Computed values

r²SCAN+rVV10 gives Ag₂CdSnTe₃S (Cm, monoclinic) a cell volume per atom of 30.7 A^3/atom.
r2SCAN predicts that the (1-10) surface of Mg46N31H3 (P1) (remark: may be polar) has a surface energy per unit area of 1.36 J m-2.
r2SCAN gives Pb₆Cu₂S₇ (R3̄, rhombohedral) a static dielectric constant for point-charge screening of 142.9.
r2SCAN predicts that the (1 1 2) facet of Ni₄Pt₂In₂N (P4/mmm, tetragonal) (without spin polarization) has a surface energy per unit area of 1.35 J m-2.
HSE06 gives zinc-blende MnS a cell volume per atom of 22.1 A^3/atom. In the lab, it shows a volume of 21.95 Å³/atom (diffraction).
r2SCAN gives KLiRh₂Pb₅ (I4/mcm, tetragonal) a cell volume per atom of 26.3 A^3/atom.
learned potential, on a structure that it relaxed and DFT didn't gives the (1 0 0) facet of domeykite (Cu₃As) a H adsorption energy from a machine-learned potential (geometry optimized with that potential, not DFT) of -0.41 eV, an adsorption energy of CH₃ predicted by a machine-learned interatomic potential on its own optimized structure, with no DFT optimization of 0.59 eV and a H adsorption energy minus CH₃ adsorption energy from a machine-learned potential (geometry optimised with that potential, not DFT) of -1.00 eV.
r2SCAN predicts that the (10-11) surface of Y7Ga16Sb (P6/mmm) has a surface energy per unit area of 0.97 J m-2.
r²SCAN+U gives Ba₅V₃O₁₃ (P6₃/m, hexagonal) an E_form of -2.97 eV/atom.
r2SCAN predicts that Lu₂AcS₄ (Cmcm, orthorhombic) has a total magnetic moment per atom of 0.00 μ_B/atom.
PBEsol predicts that Fe4GaSb (P-62m) has a maximum on-site magnetic moment of 1.92 μ_B, a magnetization of 0.95 T, a spin polarization ratio at the Fermi energy (absolute value) of 3 % and an energy gain of the FM state over the most stable alternative spin configuration of 16 meV per magnetic atom.
HSE06 predicts that MoTe₅O₁₈ (Pc, monoclinic) has a calculated SOC-corrected band gap of 3.08 eV.
r2SCAN gives PbBAsO₅ (P3₁, trigonal) an E_form of -1.79 eV/atom.
HSE06 predicts that B1 CaTe has a calculated direct band gap of 3.51 eV and a calculated SOC-corrected band gap of 1.98 eV. Experiment gives it an optical gap of 4.1 eV.
r²SCAN+rVV10 gives KGaTe₂ (C2/c, monoclinic) a total magnetic moment per atom of 0.00 μ_B/atom.
r²SCAN+rVV10 predicts that Cu4Ir8Te15 (P3m1) has a cell volume per atom of 22.9 A^3/atom.